First-principles data

[PBE] CaLaRu2O6 (Fm-3m): V/N = 12.3 Å3/atom
[PBE] Al4 C4 Ti1 (P-3m1, trigonal), uniaxially strained by +2% along [1-100]: V/N = 11.4 Å3/atom
[PBE+U] Ba1 Cr2 O7 Sr2 (I4/mmm, tetragonal): V/N = 13.1 Å3/atom
[PET-OMAD-S (machine-learned potential)] ZrTa3Si4 (Pmm2), at 8 GPa (remark: doubtful: it relaxed to a cell whose proportions differ from the given one's by over 8%): V/N = 15.4 Å3/atom
[rev-vdW-DF2] 2H-tungsten ditelluride, (0001) in-plane biaxial strain of -1.5%: V/N = 24.9 Å3/atom
[PET-MAD-S 1.6 (machine-learned potential)] cupric oxide (CuO) (P4_2/mmc, tetragonal): V/N = 10.7 Å3/atom [lab value: CuO (C2/c): volume = 9.85 Å³/atom (diffraction)]
[MEAM (force field)] nickel (Ni) (P6/mmm, hexagonal): V/N = 11.1 Å3/atom [lab value: Ni (Fm-3m): volume = 10.94 Å³/atom (diffraction)]
[r2SCAN] Pt1 Si1 Ti1 (F-43m, cubic), at 16 GPa: V/N = 15.6 Å3/atom
[PBE] Ni3 Pd1 (P4/mmm, tetragonal), uniaxially strained by -3.6% along [110]: V/N = 12.0 Å3/atom
[PBE] CsCl-type TaW: V/N = 17.0 Å3/atom
[MACE-MPA-0 (machine-learned potential)] C1 Cr4 Mo4 N7 (P3m1, trigonal), (0001) in-plane biaxial strain of +1%: V/N = 9.4 Å3/atom
[SevenNet-l3i5 (machine-learned potential)] Bi1 O2 Te1 Y1 (I4mm, tetragonal): V/N = 20.5 Å3/atom
[SevenNet-l3i5 (machine-learned potential)] Fe3 Ni1 Pt1 Ru1 (P4mm, tetragonal) (remark: not the ground state): V/N = 12.7 Å3/atom
[PBE] Sr2TiSnO6 (P4/mmm): V/N = 13.0 Å3/atom
[LDA] Ga4 Ge1 (R-3m, rhombohedral): V/N = 22.2 Å3/atom
[LDA] 1T-tin diselenide (P-3m1, trigonal), (0001) in-plane biaxial strain of -0.5%: V/N = 24.6 Å3/atom [lab value: unstrained SnSe2 (P-3m1): volume = 25.73 Å³/atom (diffraction)]
[PBEsol] Ni4GeSi3 (R3): V/N = 11.5 Å3/atom
[PBEsol] In2AsSb (P-4m2): V/N = 31.1 Å3/atom
[PBEsol] Cd3 S5 Se1 Zn3 (P3m1, trigonal): V/N = 22.5 Å3/atom
[r2SCAN] S4 Sc1 Si4 V2 Y1 (I4mm, tetragonal), (001) in-plane biaxial strain of +2.4%: V/N = 16.6 Å3/atom
[PBE] cubic BaTiO3 (Pm-3m): V/N = 13.1 Å3/atom [lab value: volume = 12.87 Å³/atom (diffraction)]
[PET-MAD-S 1.6 (machine-learned potential)] Li1 Pb1 (P-6m2, hexagonal): V/N = 23.3 Å3/atom [lab value: Li1 Pb1 (R-3m): volume = 22.21 Å³/atom (diffraction)]
[PBE] AuIn (Cmmm), at 6 GPa: V/N = 19.9 Å3/atom
[PBE] Ca2MgZn3O6 (R3): V/N = 13.9 Å3/atom
[rVV10] ZnGeS2 (P4/nmm), at 2 GPa: V/N = 22.5 Å3/atom
[PBE] Cd1 In1 O4 Sc1 (Imma, orthorhombic): V/N = 14.0 Å3/atom
[PBE] CdCuZnTe3 (Imm2), -0.5% uniaxial strain along [010]: V/N = 30.6 Å3/atom
[PET-OMat-S (machine-learned potential)] Sn6Pb5Si (P1): V/N = 37.8 Å3/atom
[optB88-vdW] tantalum diselenide (TaSe2) (P6_3/mmc, hexagonal): V/N = 23.0 Å3/atom [lab value: volume = 21.58 Å³/atom (diffraction)]
[SevenNet-0+D3(BJ) (machine-learned potential)] Zn4SnSiO8 (F-43m): V/N = 10.9 Å3/atom
[optB88-vdW] 3R graphite (carbon), relaxed from C2/m: V/N = 8.7 Å3/atom [lab value: volume = 8.74 Å³/atom (diffraction)]
[MACE-MPA-0 (machine-learned potential)] Hf1 O6 Pb2 Sn1 (P4mm, tetragonal): V/N = 14.4 Å3/atom